In experiments on unstrained CeO2 (Fm-3m), the volume is 13.20 Å³/atom (diffraction). optB88-vdW predicts that fluorite CeO2 (-1.6% biaxial strain in the (001) plane) has a volume of 13.6 Å³/atom.

r2SCAN gives Ni5Au (No. 123) a volume of 11.8 Å³/atom.

LAK gives Be3ZnSe4 (No. 215) (at 10 GPa) a calculated band gap of 3.35 eV.

vdW-DF3-opt1 gives Nb2Mo3Si (No. 65) a calculated band gap of 0.00 eV.